Task: estimate the SevenNet-l3i5 (machine-learned potential) result for Ca2Au3Ga (R-3m, no. 166).
Answer: ΔHf -0.64 eV per atom

Task: estimate the DFT (PBEsol) result for Nb4LiAlC2 (P-6m2).
Answer: electronic DOS in a window of about ±0.2 eV centered on the Fermi energy 0.554 states/eV per atom

Task: estimate the PBEsol+D3(BJ) result for orthorhombic elemental iodine.
Answer: conduction-band effective mass 0.41 m_e

Q: What does DFT (PBEsol) give for TiAlCr2N4 (Pmm2, no. 25) (at 4.5 GPa)?
A: The average volume per atom is 8.6 Å^3/atom.

Task: estimate the MS-PBEl result for NbMo3Se6Te2 (Cm) (remark: doubtful: it includes the strain energy of another functional's geometry).
Answer: ΔHf -0.55 eV per atom

Q: What does DFT (PBEsol) give for Ti5Rh (C2/m, no. 12)?
A: The electronic DOS in a window of about ±0.2 eV centered on the Fermi energy is 1.425 states/eV per atom.

Task: estimate the evGW@r2SCAN result for C2H6Zn (P21/c, no. 14) (at 6 GPa).
Answer: calculated energy gap 6.43 eV

Q: What does DFT (r2SCAN) give for Sc2Cu6Ge (C2/m, no. 12) (+1.5% strain applied along the [100] axis)?
A: The electronic DOS in a window of about ±0.2 eV centered on the Fermi energy is 0.499 states/eV per atom and the uniaxial normal stress (compression negative) is 2.277 GPa.

Task: estimate the vdW-DF-cx result for NbBAsO (P4/nmm, no. 129).
Answer: electronic DOS in a window of about ±0.2 eV centered on the Fermi energy 0.492 states/eV per atom

Task: estimate the vdW-DF3-opt2 result for Ba2AsH (P4/nmm, no. 129).
Answer: θD from elastic constants 208.8 K

Task: estimate the PBEsol0 result for C3H5NTe2 (P-1, no. 2) (at 1 GPa).
Answer: calculated minimum direct band gap 3.467 eV

Task: estimate the PET-OMAD-S+D3(BJ) (machine-learned potential) result for Sb4Se3 (R-3m, no. 166) (remark: without LO-TO splitting).
Answer: ω_max(Γ) 187 cm⁻¹

Task: estimate the BEEF-vdW result for purple plague (gold dialuminide) (Fm-3m, no. 225).
Answer: electronic DOS in a window of about ±0.2 eV centered on the Fermi energy 0.308 states/eV per atom and average vF 10.97 10⁵ m/s

Task: estimate the hybrid DFT (HSE06) result for BiS2 (C2/m) (at 2 GPa).
Answer: calculated energy gap 1.71 eV
As measured, BiS2 (monoclinic high-pressure phase, C2/m) has a band gap of 1.1 eV (powder, UV-Vis-NIR spectroscopy).

Task: estimate the PBEsol+DMFT result for Fe5Ge (P-3m1, no. 164) (+1% (11-20) biaxial strain, out-of-plane dimension fixed).
Answer: largest long-lived d-shell local moment in the paramagnetic state 2.285 μ_B and largest instantaneous d-electron local moment 2.582 μ_B

Task: estimate the GW (G0W0 from r2SCAN) result for Cu4FeSi2S7 (C2, no. 5) (remark: not the ground state).
Answer: calculated energy gap 1.47 eV